| formula | symmetry | system | theory | theoretical band gap [eV] | experimental value |
|---|---|---|---|---|---|
| LiHfPdTl | F-43m | - | HSE06 | 0.72 | - |
| P2Te3 | Cm | - | r²SCAN+rVV10 | 0.31 | - |
| chrisstanleyite Pd3Ag2Se4 | - | - | HSE06 | 0.20 | - |
| FeZrF6 | P-1 | - | r²SCAN+U | 3.24 | - |
| WSe4 | C2/c | - | HSE06 | 0.00 | - |
| Os2KB2 | I4/mmm, No. 139 | - | r2SCAN | 0.00 | - |
| PbSiF6 | F-43m | - | PBE | 5.80 | - |
| Rb2TlLuF6 | P21 | - | HSE06 | 5.17 | - |
| LaKP2Se6 | P21, No. 4 | - | HSE06 | 2.84 | - |
| AgTlF6 | P4212, No. 90 | - | HSE06 | 3.16 | - |
| BeLiCl3 | C2221, No. 20 | - | r²SCAN0 | 8.83 | - |
| K3Sc3Zr2O10 | C2/m | - | r²SCAN+rVV10 | 4.61 | - |
| P2SeS2 | P43212 | - | HSE06 | 2.82 | - |
| ZnNb2S4 | Fd-3m | no spin | r²SCAN+rVV10 | 0.00 | - |
| Li2P2S6 | C2/m | - | DD-RSH-CAM | 3.69 | - |
| defect chalcopyrite Ga2CdS4 | I-4, No. 82 | - | an optimally tuned hybrid with spin-orbit coupling | 3.86 | band gap = 3.44 eV (298 K, direct; nature of gap disputed, absorption) |
| AlNiCs3O5 | Cmcm, No. 63 | - | r²SCAN+U | 1.07 | - |
| AuAgK2F8 | Fmmm, No. 69 | - | r2SCAN | 1.79 | - |
| CuSrSeF | P4/nmm, No. 129 | - | HSE06 | 2.49 | CuSrSeF (P4/nmm): band gap = 2.8 eV (film, UV-vis-NIR optical transmission) |
| Sr2InTaO6 | I4/m | - | HSE06 | 5.92 | Sr2InTaO6 (P21/c): band gap = 3.84 eV (powder, diffuse reflectance) |
| Ni3SiB2O12C2 | R-3, No. 148 | - | r2SCAN | 2.94 | - |
| Zr3Pt3Al2 | P63/mcm | - | r2SCAN | 0.00 | - |
| SnKAs | P63mc, No. 186 | - | PBE | 0.33 | band gap = 0.65 eV (powder, diffuse reflectance) |
| Ba3HgSn2 | Pmn21 | - | HSE06 | 0.42 | - |